YGa2 (P6/mmm): calculated and measured properties

### Lattice constant c
| source | value | notes |
|---|---|---|
| expt. | 4.111 Å | diffraction |
| expt. | 4.112 Å | diffraction |
| expt. | 4.1 Å | - |
| revTPSS | 4.029 Å | calculated |
| HSE | 4.135 Å | calculated |
| revPBE+D3 | 3.97 Å | calculated |
| GGA-PBEsol | 4.041 Å | calculated |
| vdW-DF3-opt2 | 4.066 Å | calculated |
| LDA | 3.985 Å | calculated |
| vdW-DF-cx | 4.038 Å | calculated |
| GGA-PBE | 4.108 Å | calculated |
| revPBE | 4.145 Å | calculated |
| r²SCAN | 4.14 Å | calculated |
| B3LYP | 4.22 Å | calculated |
| optB86b-vdW | 4.067 Å | calculated |
| vdW-DF2 | 4.236 Å | calculated |
| PBE0 | 4.122 Å | calculated |